VRuCoGa in P4mm / AM05 / calculated band gap 0.00 eV
FePt₃ in I4/mmm / DFT-PBEsol / volume 14.3 Å³ per atom; vs measured: FePt3 (Pm-3m): volume 14.42 Å³/atom (diffraction)
Pb₆Ge₃Si₅ in R3m / DFT (r2SCAN) / average DOS within approximately ±0.4 eV of the Fermi level 0.213 states/eV per atom
PbHfS₃ in R3c, ε_biax = -0.8% in the (0001) plane / DFT-PBEsol / volume 23.2 Å³ per atom; vs measured: unstrained PbHfS3 (Pnma): volume 23.40 Å³/atom (diffraction)
Fe₂S₃N in Cc / r2SCAN+rVV10 / volume 11.7 Å³ per atom
ScFeC₂ in P4/nmm / PBEsol+DMFT / maximum PM-phase persistent d-shell moment 0.517 Bohr magnetons / largest unscreened (instantaneous) d-shell local moment 1.792 Bohr magnetons / quasiparticle mass renormalisation 1.577
C2H6N10O2 in P-1, -2% biaxial strain in the (001) plane / optB86b-vdW (remark: doubtful) / electron effective mass 3.42 m_0
rhombohedral antimony telluride in R3̄m, [11̄00], [0001] shear strain component = +2.25% / HSE06+D3 / calculated minimum direct energy gap 0.370 eV / E(ε) − E(0) 1.017 meV/atom / tangential stress 0.426 GPa
Co₃Ru in P6̄m2 / PET-OMat-S (machine-learned potential) / volume 11.7 Å³ per atom
chalcopyrite-type zinc silicon phosphide, ε_biax = -2.4% in the (110) plane / PET-OMat-S (machine-learned potential) / E(ε) − E(0) 12.95 meV/atom / ⟨σ_∥⟩ (tension positive) -4.578 GPa
Mg4Pt2PdIn in R-3m / HISS / volume 16.9 Å³ per atom
Ti₈Mn₃Ag in P4/mmm / DFT (r2SCAN) / average DOS within approximately ±0.4 eV of the Fermi level 1.068 states/eV per atom